Simulation summary

As measured, LiCaAlF6 (P-31c) has a Young's modulus of 110 GPa (single crystal).
Task: estimate the r²SCAN+D3 result for LiCaAlF₆ [#163].
Answer: shear modulus (isotropic average) 39.8 GPa, isotropic modulus of elasticity E 102 GPa, effective isotropic Poisson ratio 0.279, second-order elastic constant C11 128 GPa, second-order elastic constant C12 47.6 GPa and second-order elastic constant C13 56.7 GPa

Measurements on Bi2Hg3S2Cl8 (C2/m) find a band gap of 3.26 eV (optical measurement).
Task: estimate the revPBE+D3 result for Bi₂Hg₃S₂Cl₈ [#12].
Answer: calculated bandgap 3.0 eV

Measurements on NbI5 (P-1) find a = 7.591, b = 10.322, c = 6.977 Å (X-ray diffraction, on the paper's own axes).
Task: estimate the LDA result for NbI5 [P-1].
Answer: lattice parameter along the a axis 6.818 Å, cell length b 7.351 Å, c-axis length 9.994 Å, interaxial angle alpha 108.80 °, beta 90.80 ° and unit-cell parameter γ 116.64 °

In experiments on Rb4Ge(P2S6)2 (C2/c), the volume is 27.35 Å³/atom (293 K, diffraction).
Task: estimate the LDA result for Rb₄Ge(P₂S₆)₂ [#15].
Answer: volume per atom 25 Å^3/atom

When SbSI (Pnma) is measured, a = 8.533, b = 4.104, c = 10.142 Å (powder, 300 K, synchrotron XRD, on the paper's own axes).
Q: What does GGA-PBEsol give for paraelectric SbSI [Pnma]?
A: The lattice parameter along the a axis is 8.462 Å, the cell length b is 4.038 Å and the c-axis length is 10.173 Å.

Task: estimate the rev-vdW-DF2 result for stibnite (Sb₂S₃).
Answer: second-order elastic constant C33 52.9 GPa, second-order elastic constant C44 30.6 GPa and second-order elastic constant C66 7.5 GPa

Measurements on Dy (P63/mmc) find a C33 of 78.71 GPa (α, hcp, single crystal, 298 K, adiabatic), a C44 of 24.3 GPa (single crystal) and a C66 of 26.4 GPa (hexagonal, single crystal, 4.2 K).
Task: estimate the GGA-PBE result for α-Dy.
Answer: second-order elastic constant C33 83.1 GPa, second-order elastic constant C44 25.3 GPa and second-order elastic constant C66 25.3 GPa

When Hg3AsS4Cl (P63mc) is measured, the optical gap is 2.41 eV (taken as an indirect gap, at room temperature, from a Tauc plot of absorption, on a single crystal).
Task: estimate the HSE06+D3 result for Hg₃AsS₄Cl [#186].
Answer: calculated bandgap 2.3 eV

When Ti (P63/mmc) is measured, the C33 is 181 GPa (hcp alpha, single crystal, ultrasonic), the C44 is 47 GPa (hcp alpha, single crystal, ultrasonic) and the C66 is 35.2 GPa (hexagonal, single crystal, 298 K).
Task: estimate the BLYP result for α-Ti [P63/mmc].
Answer: second-order elastic constant C33 172 GPa, second-order elastic constant C44 37.9 GPa and second-order elastic constant C66 44.8 GPa

As measured, NbS2Cl2 (C2/m) has a band gap of 1.89 eV (single crystal, 298 K, indirect, optical absorption).
Task: estimate the QSGW result for NbS2Cl2 [C2/m] (on the r2SCAN+rVV10 structure).
Answer: calculated bandgap 3.4 eV

Measurements on Cs2HgCl4 (Pnma) find a = 9.789, b = 7.541, c = 13.418 Å (diffraction, on the paper's own axes).
Q: What does SCAN give for Cs₂HgCl₄ [#62]?
A: The lattice parameter along the a axis is 9.876 Å, the cell length b is 7.477 Å and the c-axis length is 13.514 Å.

Experiment gives Ca2MgSi2O7 (P-421m) a = 7.835, c = 5.009 Å (akermanite).
Q: What does GGA-PBE give for Ca2MgSi2O7 [P-421m]?
A: The lattice parameter along the a axis is 7.899 Å and the c-axis length is 5.051 Å.

When In2BP3O12 (P63/m) is measured, the volume is 12.42 Å³/atom (293 K, diffraction).
Task: estimate the optB86b-vdW result for In₂BP₃O₁₂ [#176].
Answer: volume per atom 13 Å^3/atom

Task: estimate the vdW-DF-cx result for GdFeO3-type BaZrS₃.
Answer: ΔHf -2.0 eV per atom

Experimentally, Li2PbGeS4 (I-42m) has a band gap of 2.41 eV.
Q: What does B3LYP give for Li₂PbGeS₄ [#121] (using the r²SCAN-relaxed structure)?
A: The calculated bandgap is 3.5 eV.

Measurements on TlBr (Pm-3m) find a Debye temperature of 116 K (cubic, single crystal).
Q: What does r²SCANh give for CsCl-type TlBr [#221]?
A: The Debye temperature θD is 124 K.

In the lab, Mo2C (Pbcn) shows a formation enthalpy of -52.3 kJ/mol, or -0.181 eV/atom (orthorhombic, 298 K).
Task: estimate the r²SCAN-L result for orthorhombic Mo₂C.
Answer: ΔHf -0.1 eV per atom

In experiments on LiSrBO3 (P21/c), a = 6.476, b = 6.684 Å (diffraction, on the paper's own axes).
Q: What does vdW-DF3-opt2 give for LiSrBO₃ [#14]?
A: The lattice parameter along the a axis is 6.439 Å, the cell length b is 6.711 Å, the c-axis length is 7.661 Å and the beta is 122.36 °.

Measurements on TlCl (Pm-3m) find a smallest direct gap of 3.42 eV.
Q: What does HSE06, corrected for spin-orbit coupling give for TlCl [#221]?
A: The calculated direct gap Eg^dir is 2.77 eV.

Task: estimate the HSEsol result for spinel ZnMn₂O₄ (remark: in its own antiferromagnetic order).
Answer: net spin moment 0.0 μB per atom

Measurements on Sr (Fm-3m) find a shear modulus of 6.08 GPa (fcc, 298 K, annealed), a Young's modulus of 15.69 GPa (polycrystal, 298 K), a Poisson's ratio of 0.28 (fcc, polycrystal, derived from measured elastic moduli), a C11 of 14.7 GPa (single crystal, 298 K) and a C12 of 12.04 GPa (from measured phonon spectra).
Q: What does optB86b-vdW give for fcc Sr?
A: The shear modulus (isotropic average) is 7.20 GPa, the isotropic modulus of elasticity E is 18.1 GPa, the effective isotropic Poisson ratio is 0.260, the second-order elastic constant C11 is 15.3 GPa, the second-order elastic constant C12 is 11.2 GPa and the second-order elastic constant C13 is 11.2 GPa.

In the lab, Cu3NbS4 (P-43m) shows a volume of 20.80 Å³/atom (294 K, diffraction).
Task: estimate the vdW-DF-cx result for sulvanite Cu3NbS4 [P-43m].
Answer: volume per atom 20 Å^3/atom

Measurements on TiO2 (I41/amd) find a highest zone-centre phonon of 639 cm⁻¹ (anatase, powder, Raman).
Task: estimate the optB86b-vdW result for anatase TiO₂ (remark: without LO-TO splitting).
Answer: maximum zone-center phonon frequency (no LO-TO splitting) 612 1/cm

Q: What does r²SCAN+rVV10 give for cubic perovskite TlMnCl₃ [#221]?
A: The calculated direct gap Eg^dir is 3.56 eV.